Calculated properties

compound & space group & case & lab value & theory & remark & result \\
\hline
Fe2GaP & P21 & - & - & DFT (PBE) & - & near-Fermi-level density of states (DOS, window half-width ≈ 0.2 eV) 0.773 states/eV per atom; spin polarisation in the vicinity of the Fermi level -72.52 %; highest spin moment of any atom 1.149 μB \\
AlGaO3 & R3c & - & AlGaO3 (alloy, R-3c): band gap 6.45 eV (film, XPS energy-loss onset) & HSE06@PBE & - & calculated E_g^dir 5.757 eV \\
Bi2O8OsTa & I-4 & - & - & DFT (PBE) & - & near-Fermi-level density of states (DOS, window half-width ≈ 0.4 eV) 0.236 states/eV per atom; spin polarisation in the vicinity of the Fermi level -35.15 %; highest spin moment of any atom 0.547 μB \\
Si2GeSn & P3m1 & +3% biaxial strain in the (0001) plane, other dimensions held & - & DFT (PBE) & - & average nearest-neighbor distance 2.526 Å; minimum first-shell distance around Ge 2.466 Å; distance from germanium to the furthest atom in its first coordination sphere 2.558 Å \\
Ge5N8Si & F-43m & +4.5% uniaxial strain along [111], other dimensions held & - & DFT (PBEsol) & - & electron effective mass 0.38 mₑ \\
LFP & R-3 & +3% biaxial strain in the (0001) plane & unstrained LiFePO4 (olivine, orthorhombic, Pnma): ordered moment 4.09 μB (for Fe, quoted from earlier work) & LDA+U & not the ground state & highest spin moment of any atom 3.726 μB \\
AlGaP2 & R3m & - & - & DFT (PBE) & - & orientationally averaged effective hole mass (harmonic average) 0.259 mₑ \\
titania (anatase) & - & -0.5% uniaxial strain along [110] & unstrained TiO2 (anatase, I41/amd): static permittivity 31 & DFT (PBE) & - & static relative permittivity 57 \\
K2NbO6Ta & P4mm & -2% biaxial strain in the (001) plane & - & revPBE & - & calculated E_g^dir 2.522 eV \\
GeSi5 & C2/m & -1.5% uniaxial strain along [001] & - & DFT (PBE) & - & atomic volume 21 Å³ per atom \\
Hf2S7Sn2Te & Cm & - & - & DFT (r2SCAN) & - & minimum first-shell distance around Te 2.816 Å; distance from tellurium to the furthest atom in its first coordination sphere 2.952 Å \\
CuH6MgSn2 & Amm2 & - & - & DFT (PBE) & - & ΔH_f 0.3 eV atom⁻¹ \\
rock-salt yttrium bismuthide & Fm-3m & - & - & AM05 & - & near-Fermi-level density of states (DOS, window half-width ≈ 0.2 eV) 0.153 states/eV per atom; Fermi velocity averaged over the Fermi surface 7.530 10⁵ m/s; G_VRH 34.03 GPa; Young's modulus (Voigt–Reuss–Hill average) 86.13 GPa; second-order elastic constant C11 149.8 GPa; second-order elastic constant C12 16.89 GPa \\
YRh2Si2 & I4/mmm & - & - & DFT (PBEsol) & without LO-TO splitting & maximum zone-center phonon frequency (no LO-TO splitting) 458 cm⁻¹ \\
1T-rhodium ditelluride & - & - & - & optB88-vdW & - & near-Fermi-level density of states (DOS, window half-width ≈ 0.2 eV) 0.548 states/eV per atom; Fermi velocity averaged over the Fermi surface 6.538 10⁵ m/s \\
In7Sb & P-6m2 & - & - & PET-MAD-S 1.6 (machine-learned potential) & - & atomic volume 27 Å³ per atom \\
AlB5Sb6 & P3m1 & - & - & PET-OMAD-S (machine-learned potential) & - & ΔH_f 0.4 eV atom⁻¹ \\
Ca4SeTe3 & Pm-3m & - & - & DFT (PBEsol) & - & second-order elastic constant C44 19.99 GPa; ν_H 0.239; speed of sound (longitudinal, polycrystalline) 4.266 km s⁻¹; aggregate shear-wave velocity V_S 2.499 km s⁻¹; elastic Debye temperature θ_D 265.9 K \\
3R-gallium(II) selenide & - & +2% biaxial strain in the (0001) plane & - & PET-OMAD-S+D3(BJ) (machine-learned potential) & - & strain-induced change in total energy 6.271 meV atom⁻¹; average in-plane stress (tensile positive) 2.136 GPa \\
monoclinic C5Nb6 & - & - & - & DFT (PBEsol) & - & near-Fermi-level density of states (DOS, window half-width ≈ 0.4 eV) 0.349 states/eV per atom \\
indium(III) antimonide & - & at 2 GPa & InSb (zinc blende, F-43m) at ambient pressure: band gap 0.17 eV (300 K, FTIR transmittance) & DFT (PBE) & - & calculated band gap 0.0 eV \\
BiNaO6Ru2 & P4/mmm & - & - & DFT (PBE) & - & atomic volume 12 Å³ per atom \\
HfNbAlC & P63mc & - & - & PET-MAD-S 1.6 (machine-learned potential) & - & atomic volume 15 Å³ per atom \\
Ga2Al2PSb3 & Pm & +0.75% biaxial strain in the (001) plane & - & DFT (PBEsol) & without LO-TO splitting & maximum zone-center phonon frequency (no LO-TO splitting) 391 cm⁻¹ \\